Computed values

Crystal  Space group  System  measured  Method  Remark  Result
hexagonal gallium mononitride  -  -  refractive index = 2.4 (hexagonal)  HSE06+BSE  -  refractive index at 589 nm with excitons 2.505
orthorhombic Be1 Li1 Na1 S2  Ima2, #46  -  -  PBEsol  -  energy of formation -1.1 eV per atom
orthorhombic Ag1 I2 Rb3  Immm, #71  -  -  PBEsol  -  volume 48 Å³ per atom
monoclinic Br4 In1 Na2 Tl1  P2/m, #10  uniaxially strained by -1.5% along [100]  -  HSE06  -  lowest optical phonon at the zone centre (negative if imaginary) 27.42 cm⁻¹
ZnTe  P63mc  at 2 GPa  ZnTe (F-43m) at ambient pressure: band gap = 2.26 eV  HSE06  -  calculated smallest direct gap 2.374 eV
cubic CaF2 (calcium difluoride)  Fm-3m, #225  -  band gap = 12.0 eV  revPBE0  -  calculated band gap 10.5 eV
HfPtZn2  Fm-3m  -  -  MACE-MPA-0 (machine-learned potential)  -  shear modulus (Hill average) 32.33 GPa; Young's modulus (Hill average) 90.04 GPa; Poisson's ratio (Hill average) 0.393
zircon-type bismuth vanadium tetraoxide  -  -  BiVO4 (C2/c): thermal conductivity = 1.74 W/(m K) (polycrystal, 96% dense, 295 K, laser flash diffusivity with DSC heat capacity)  PET-OMat-S (machine-learned potential)  -  mean lattice thermal conductivity at 300 K 1.897 W/(m K); lattice thermal conductivity across the c axis at 300 K 1.475 W/(m K); lattice thermal conductivity along the c axis at 300 K 2.740 W/(m K); mean lattice thermal conductivity at 300 K with a single isotope of each element 1.898 W/(m K)
rhombohedral Cd1 Hg1 O4 Zn2  R3m, #160  -  -  SevenNet-0 (machine-learned potential)  -  elastic constant C44 8.90 GPa; Poisson's ratio (Hill average) 0.424; longitudinal speed of sound in a polycrystal 4.148 km/s; transverse speed of sound in a polycrystal 1.510 km/s; elastic Debye temperature 207.7 K
orthorhombic Mg3 Se1 Te2  Immm, #71  -  -  r2SCAN  -  energy of formation -1.1 eV per atom
rhombohedral Ga1 H1 Rb1  R-3m, #166  -  -  OFR2  -  volume 23 Å³ per atom
orthorhombic B2 C1 Ta2 W1  Amm2, #38  -  -  HSE06  doubtful: it includes the strain energy of another functional's geometry  energy of formation 0.1 eV per atom
hexagonal Y2O3 (yttrium sesquioxide)  P6_3/mmc, #194  -  Y2O3 (Ia-3): formation enthalpy = -1900 kJ/mol (298 K)  MACE-MPA-0 (machine-learned potential)  -  energy of formation -3.6 eV per atom
cubic F6 K1 Tl1 Zn2  Fm-3m, #225  -  -  PET-MAD-S 1.6 (machine-learned potential)  -  bulk modulus 81 GPa
hexagonal Hg1 La1 Mg2 P3  P6_3/mmc, #194  uniaxially strained by -1.2% along [11-20]  -  PBEsol  doubtful: differences from other cells or methods may come from unequal k-meshes, smearings or other settings; without LO-TO splitting  top optical phonon 362 cm⁻¹
tetragonal O9 Pb3 Sn1 Ti2  P4mm, #99  -  -  mBEEF  -  volume 14 Å³ per atom
monoclinic Co1 Ni2 Pt6 Zn3  C2/m, #12  same cell size and shape as Mg3Pt6CoNi2  -  r2SCAN  -  net moment 0.4 μB per atom
tetragonal Al2 Mg1 Se4  I-42m, #121  -1.5% isotropic strain within the (001) plane  -  PBEsol  -  calculated band gap 2.0 eV
rhombohedral Hf2 Mo3 Pt1  R-3m, #166  same cell size and shape as Hf2Ta3Pt  -  r2SCAN+SOC  -  density of states within about 0.2 eV of the Fermi level 0.987 states/eV per atom
orthorhombic Ag1 La1 Pb1 Se1 Te2  Cmcm, #63  -  -  PET-OMAD-S (machine-learned potential)  without LO-TO splitting  top optical phonon 155 cm⁻¹
Fe2Pd2Al  R-3m  -  -  EAM (force field)  -  elastic constant C44 34.79 GPa; Poisson's ratio (Hill average) 0.378; longitudinal speed of sound in a polycrystal 4.620 km/s; transverse speed of sound in a polycrystal 2.049 km/s; elastic Debye temperature 288.8 K
orthorhombic Ga2 In3 Rh1  Immm, #71  -  -  r2SCAN  -  density of states within about 0.2 eV of the Fermi level 0.394 states/eV per atom
Al2Se2Te  I41md  -  -  PBEsol  -  shear modulus (Hill average) 16.68 GPa; Young's modulus (Hill average) 40.59 GPa; elastic constant C11 55.41 GPa; elastic constant C12 10.62 GPa; elastic constant C13 11.21 GPa
tetragonal Mg1 Pt6 Si1  P4/mmm, #123  -  -  PBEsol  -  density of states within about 0.2 eV of the Fermi level 0.616 states/eV per atom; shear modulus (Hill average) 89.19 GPa; Young's modulus (Hill average) 237.8 GPa; elastic constant C11 311.9 GPa; elastic constant C12 204.1 GPa; elastic constant C13 191.5 GPa